formula  symmetry  case  theory  remark  result  measured
YSc2N3  Cmcm  -2.25% uniaxial strain along [010], other dimensions held  PBE  -  hole effective mass (harmonic mean over directions) 0.349 m₀; total energy per atom referenced to zero strain 4.724 meV per atom; uniaxial stress σ (positive in tension) -4.607 GPa  -
SbHF2  P4/mmm  -  PBE0  -  computed band gap 0.00 eV  -
SiSn  P6₃mc  -  GFN1-xTB (tight binding)  -  volume per atom 27.5 Å3/atom  -
Ni₄GeSi₃  R3  -  revPBE  -  density of states N(E) averaged over approximately EF ± 0.2 eV 0.384 states/eV per atom  -
SrTi₂B₂O₇  R32  -  r2SCAN  -  enthalpy of formation -2.87 eV/atom  -
HfTaO₄  R3̄m  -  PBE  -  unit-cell parameter a 3.548 Å; lattice constant c 17.64 Å; theoretical density 10.97 g/cc; average nearest-neighbour interatomic distance 2.178 Å; min. Ta–1NN distance 2.173 Å; distance from Ta to its farthest first-shell neighbor 2.181 Å  -
GeSi₂N₄  Cc  biaxially strained by -1% in the (010) plane  HSE06@PBE  -  computed band gap 4.67 eV  -
ScNbTe₂  P3̄m1  -  PBE  -  enthalpy of formation -0.62 eV/atom  -
AlAs  -  under uniaxial strain of +3% in the [001] direction  GW (G₀W₀@PBE)  -  computed min. direct gap 2.526 eV  unstrained AlAs (zincblende, F-43m): smallest direct gap 3.03 eV (300 K, excitonic gap, photoluminescence)
Cd₂SeS  Pmn2₁  -  PBE  doubtful  one-third of the trace of the high-frequency dielectric tensor 7.479; long-wavelength refractive index n∞ averaged over polarisation directions 2.735  Cd2SeS (alloy, P63mc): refractive index 2.35 (film, transmission)
ThPt₂  Fd3̄m  -  MACE-MPA-0 (machine-learned potential)  -  longitudinal sound velocity vl (polycrystalline) 3.622 km s⁻¹; transverse sound velocity vt of the polycrystalline aggregate 1.523 km s⁻¹; Debye temperature ΘD from the average sound velocity 189.0 K  -
KMgSb  P4/nmm  -  LDA  without LO-TO splitting  ω_max(Γ) 272 cm-1  -